{"compound": "Al4Ga2InN7", "space_group": "R3m", "system": "neutral aluminum vacancy (site 4 of 4), 42-atom supercell", "method": "DFT-HSE06", "theoretical widest gap near the Fermi level [eV]": 0.603, "theoretical gap between filled and empty levels [eV]": 0.125, "net spin moment of the cell [μB]": 3, "largest spin moment on one atom [μB]": 0.589}
{"compound": "BaPbZr2O6", "space_group": "Cm", "system": "neutral Cu interstitial, 30-atom cell", "method": "DFT-HSE06", "theoretical widest gap near the Fermi level [eV]": 2.486, "theoretical gap between filled and empty levels [eV]": 0.000}
{"compound": "As2Se5 (arsenic pentaselenide)", "space_group": "Fdd2", "system": "phosphorus-for-arsenic substitution, site fraction 1/12", "method": "DFT-PBEsol", "remark": "doubtful: the cells may differ in a second way, such as a distortion that only some of them made, so their differences needn't come from the stated change", "theoretical widest gap near the Fermi level [eV]": 1.572, "theoretical gap between filled and empty levels [eV]": 1.572}
{"compound": "BaYCuTe3", "space_group": "Cmcm", "system": "Sb substituting for Te (6-fold site), 1 in 18", "method": "r²SCAN+rVV10", "theoretical widest gap near the Fermi level [eV]": 0.628, "theoretical gap between filled and empty levels [eV]": 0.000}
{"compound": "Cl6KNa2Sb", "space_group": "R3", "system": "neutral potassium interstitial, 30-atom supercell", "method": "DSH", "remark": "doubtful", "theoretical widest gap near the Fermi level [eV]": 3.291}
{"compound": "CdMgO4Zn2", "space_group": "I-4m2", "system": "mercury-for-cadmium substitution, site fraction 1/5", "method": "DFT-HSE06", "theoretical widest gap near the Fermi level [eV]": 1.351, "theoretical gap between filled and empty levels [eV]": 1.351}
{"compound": "SrB4O7 (strontium tetraborate)", "space_group": "Pmn2_1", "method": "DD-r²SCANH", "theoretical widest gap near the Fermi level [eV]": 11.20, "theoretical gap between filled and empty levels [eV]": 11.20, "measured": "optical gap 10.33 eV (orthorhombic Pmn21, optical absorption edge)"}
{"compound": "CaSO4", "space_group": "I41/a", "system": "In substituting for Ca, 1 in 8", "method": "B3LYP", "remark": "doubtful: the run may have ended in a false, metastable or unconverged electronic or spin state", "theoretical widest gap near the Fermi level [eV]": 3.967, "theoretical gap between filled and empty levels [eV]": 0.000, "net spin moment of the cell [μB]": 0.500, "largest spin moment on one atom [μB]": 0.213}
{"compound": "In2Ga2SnO8", "space_group": "P-1", "system": "Al substituting for In, 1 in 4", "method": "evGW0@r²SCAN", "theoretical widest gap near the Fermi level [eV]": 3.623, "theoretical gap between filled and empty levels [eV]": 3.623}
{"compound": "corundum-type In2O3", "space_group": "R-3c", "method": "mBJ", "theoretical widest gap near the Fermi level [eV]": 3.226, "theoretical gap between filled and empty levels [eV]": 3.226, "measured": "band gap 3.0 eV (corundum type, approximate)"}
{"compound": "Sr3VSi2O8", "space_group": "P-3m1", "system": "neutral V-on-Si antisite, 42-atom cell", "method": "DFT-HSE06", "remark": "doubtful", "theoretical widest gap near the Fermi level [eV]": 1.801}
{"compound": "pyrite-type palladium pernitride", "method": "HSEsol", "theoretical widest gap near the Fermi level [eV]": 0.294, "theoretical gap between filled and empty levels [eV]": 0.294}
{"compound": "Ba3O9Sc4", "space_group": "R-3m", "system": "rubidium-for-barium substitution (9-fold site), doped with 16.7% rubidium", "method": "mBEEF", "remark": "doubtful: the moment doesn't fit the electron count, so bands are partly filled on this k-mesh", "theoretical widest gap near the Fermi level [eV]": 4.060, "theoretical gap between filled and empty levels [eV]": 0.000}
{"compound": "orthorhombic ZnSiN2", "space_group": "Pna21", "system": "Pt substituting for Zn, 1 in 8", "method": "optB86b-vdW", "remark": "doubtful", "theoretical widest gap near the Fermi level [eV]": 1.079}
{"compound": "CuSSb", "space_group": "Pnma", "system": "bismuth-for-antimony substitution, site fraction 1/8", "method": "ωB97X", "remark": "doubtful", "theoretical widest gap near the Fermi level [eV]": 4.939, "theoretical gap between filled and empty levels [eV]": 4.939}
{"compound": "BiCsNaTl", "space_group": "R3m", "system": "neutral thallium interstitial, 32-atom supercell", "method": "DFT-HSE06", "theoretical widest gap near the Fermi level [eV]": 0.665, "theoretical gap between filled and empty levels [eV]": 0.000, "largest spin moment on one atom [μB]": 0.117}
{"compound": "BBiS4Sr", "space_group": "P-1", "method": "MS0", "theoretical widest gap near the Fermi level [eV]": 2.043, "theoretical gap between filled and empty levels [eV]": 2.043}
{"compound": "rhombohedral indium monoselenide", "system": "lead-for-selenium substitution (site 2 of 2), site fraction 1/14", "method": "HISS", "theoretical widest gap near the Fermi level [eV]": 0.548, "theoretical gap between filled and empty levels [eV]": 0.548, "measured": "undoped InSe (γ, R3m): band gap 1.25 eV (single crystal, 298 K, PL peak energy, exfoliated multilayer flake about 20 nm thick, photoluminescence)"}
{"compound": "Br4MoO", "space_group": "I4", "system": "nitrogen-for-oxygen substitution, site fraction 1/5", "method": "DFT (LDA)", "theoretical widest gap near the Fermi level [eV]": 0.558, "theoretical gap between filled and empty levels [eV]": 0.000}
{"compound": "CoCuMgO4", "space_group": "Imma", "system": "neutral oxygen vacancy (3-fold site), 28-atom supercell", "method": "HISS", "theoretical widest gap near the Fermi level [eV]": 1.586, "theoretical gap between filled and empty levels [eV]": 1.586, "net spin moment of the cell [μB]": 10, "largest spin moment on one atom [μB]": 1.759}
{"compound": "MgO4Zn3", "space_group": "Cmmm", "method": "DFT-r2SCAN", "theoretical widest gap near the Fermi level [eV]": 1.982, "theoretical gap between filled and empty levels [eV]": 1.982, "measured": "MgO4Zn3 (alloy, P63mc): band gap 3.83 eV (film, optical absorption)"}
{"compound": "Pb7S4Se3", "space_group": "Cm", "method": "DFT-HSE06", "theoretical widest gap near the Fermi level [eV]": 0.834, "theoretical gap between filled and empty levels [eV]": 0.834}
{"compound": "K2NiF4-type dicalcium silicate", "system": "gold-for-silicon substitution, site fraction 1/5", "method": "DFT-HSE06", "theoretical widest gap near the Fermi level [eV]": 2.465, "theoretical gap between filled and empty levels [eV]": 2.028, "net spin moment of the cell [μB]": 1, "largest spin moment on one atom [μB]": 0.460}
{"compound": "15R-zinc sulphide", "space_group": "R3m", "system": "niobium-for-zinc substitution (site 4 of 5), doped with 6.67% niobium", "method": "DFT-PBEsol", "remark": "doubtful: the moment doesn't fit the electron count, so bands are partly filled on this k-mesh", "theoretical widest gap near the Fermi level [eV]": 1.583, "theoretical gap between filled and empty levels [eV]": 0.000, "measured": "ZnS (sphalerite, F-43m): band gap 3.8 eV (p-type)"}